[r2SCAN meta-GGA] CrBa3N3 (No. 63): cell volume per atom = 21 Å^3/atom
[r2SCAN+U] MnO5P (No. 15): cell volume per atom = 11 Å^3/atom
[r2SCAN meta-GGA] Rb2TeOF4 (Cmcm): cell volume per atom = 19 Å^3/atom
[r2SCAN+rVV10] RbHoSnTe3 (P21/m): cell volume per atom = 38 Å^3/atom
[r2SCAN+U] CoY3O6 (No. 36): cell volume per atom = 13 Å^3/atom
[r2SCAN+rVV10] BiScSr (No. 139): cell volume per atom = 31 Å^3/atom
[r2SCAN meta-GGA] Mn2Pd8In (C2/m): cell volume per atom = 15 Å^3/atom
[r2SCAN meta-GGA] Ba5B3O9F (No. 62): cell volume per atom = 16 Å^3/atom [expt.: volume 16.12 Å³/atom (293 K, diffraction)]
[r2SCAN meta-GGA] Al3Au2Y (No. 12): cell volume per atom = 19 Å^3/atom
[r2SCAN+rVV10] VPbNaO4 (No. 11): cell volume per atom = 15 Å^3/atom
[r2SCAN meta-GGA] MgPd4Cu (C2/m): cell volume per atom = 14 Å^3/atom
[r2SCAN meta-GGA] Co4Si (No. 2): cell volume per atom = 11 Å^3/atom